First-principles data

According to PBE+D3(BJ), the (0001) surface of CO2 (P3121) (4.6 Å film) has an IP of 9.3 eV.
According to HSE06@PBE, the (010) surface of tantalum(V) oxide (Ta2O5) (Cmmm, #65) (film 19.5 angstroms in thickness) has an IP of 6.8 eV.
At the LDA level, an atomically thin sheet of Sb4SSe3Te2 (Cm, #8) (2-layer-thick film) (remark: doubtful) shows an IP of 5.7 eV.
According to PBEsol+D3(BJ), an atomically thin sheet of indium(II) sulfide (InS) (C2/m, #12) (2-layer-thick film) has an IP of 5.8 eV.
At the GGA-PBE level, the (0001) surface of ilmenite CdSnO3 (R-3) (15.0 Å film) shows an IP of 6.3 eV.
At the GGA-PBE level, Hg2SSe (11-20) (P3m1, #156) (film 8.7 angstroms in thickness) shows an IP of 5.6 eV.
At the HSE06@PBE level, an atomically thin sheet of Sn3S2Se4 (C2/m, #12) (2-layer-thick film) shows an IP of 6.7 eV.
According to HSE06@PBE, the (110) surface of chalcopyrite ZnSnP2 (I-42d) (8.0 Å film) has an IP of 5.6 eV. When ZnSnP2 (I-42d) is measured, the ionisation energy is 5.2 eV.
According to HSE, a sheet of MoTe2 has an IP of 5.2 eV.
At the HSE06@PBE level, the (001) surface of hafnium oxysulfide (HfOS) (P2_13, #198) (film 8.4 angstroms in thickness) shows an IP of 5.8 eV.
According to PBE+D3(BJ), In2GaP3 (100) (I-4m2, #119) (film 6.1 angstroms in thickness) has an IP of 5.2 eV.
According to HSE06@PBE, Ga3PAs2 (100) (Imm2, #44) (film 5.9 angstroms in thickness) has an IP of 5.5 eV.
According to LDA, the (010) surface of aluminium monoxycarbide (Al2CO) (Ima2, #46) (film 7.8 angstroms in thickness) has an IP of 4.5 eV.
At the LDA level, the (001) surface of rock-salt RbCl (Fm-3m) (10.0 Å film) shows an IP of 6.2 eV.
At the r²SCAN+D3(BJ) level, an atomically thin sheet of InSb2S4Cl (C2/m, #12) (2-layer-thick film) shows an IP of 6.1 eV.
At the revPBE level, wurtzite gallium(III) antimonide (10-10) (P6_3mc, #186) (film 15.2 angstroms in thickness) shows an IP of 4.2 eV. Experiment gives GaSb (F-43m) an ionisation energy of 4.71 eV (photothreshold).
At the HSE level, TiSnO4 (100) (I-4m2, #119) (film 7.8 angstroms in thickness) shows an IP of 8.2 eV.
At the GGA-PBEsol level, the (010) surface of orthorhombic Sr2Si (Pnma) (10.3 Å film) shows an IP of 2.6 eV.
At the GGA-PBEsol level, SnGeTe2 (010) (Cm, #8) (film 8.6 angstroms in thickness) shows an IP of 4.5 eV.
At the LDA level, an atomically thin sheet of BiSbSeTe2 (R3m, #160) (1 ML) (remark: doubtful) shows an IP of 5.3 eV.
At the HSE06@PBE level, Y2GaAlN4 (010) (Cm, #8) (film 5.2 angstroms in thickness) shows an IP of 4.4 eV.
At the GGA-PBEsol level, R8 germanium (10-10) (6.4 Å thick hydrogen-passivated film) shows an IP of 4.8 eV.
According to LDA, an atomically thin sheet of Bi2GaSbS6 (remark: doubtful) has an IP of 6.0 eV.
According to GGA-PBE, an atomically thin sheet of In5GaTe2Se4 has an IP of 5.7 eV.
At the PBE0@PBE level, a sheet of In3Ga3Se5Te (Cm) (1 layer) (remark: doubtful) shows an IP of 6.4 eV.
At the GGA-PBEsol level, an atomically thin sheet of MoW3Se8 shows an IP of 5.2 eV.
At the GGA-PBEsol level, the (11-20) surface of InGaAlAs3 (P3m1) (6.2 Å film) shows an IP of 5.1 eV.
At the GGA-PBE level, InGaAl2P4 (11-20) (P3m1, #156) (film 3.9 angstroms in thickness) shows an IP of 5.7 eV.
According to HSE06@PBE, an atomically thin sheet of HfZrSe4 (P2_1/m, #11) (2-layer-thick film) (remark: doubtful: the step to a band edge, which was taken from another method's bands, may not hold here) has an IP of 5.9 eV.
At the r²SCAN level, YSc2InN4 (100) (I-4m2, #119) (film 9.3 angstroms in thickness) shows an IP of 3.8 eV.
According to GGA-PBEsol, alpha-quartz silicon dioxide (0001) (P3_221, #154) (film 7.3 angstroms in thickness) has an IP of 8.5 eV. In the lab, SiO2 (amorphous) shows an ionisation energy of 9.4 eV.
At the GGA-PBEsol level, Cs2PtC2 (11-20) (P-3m1, #164) (film 5.6 angstroms in thickness) shows an IP of 1.3 eV.